InBi (indium bismuthide) (space group P4/nmm), +1.2% uniaxial strain along [001] by PBE+D3(BJ) -> volume 29.9 Å³/atom [lab value: unstrained InBi (P4/nmm): volume 29.88 Å³/atom (diffraction)]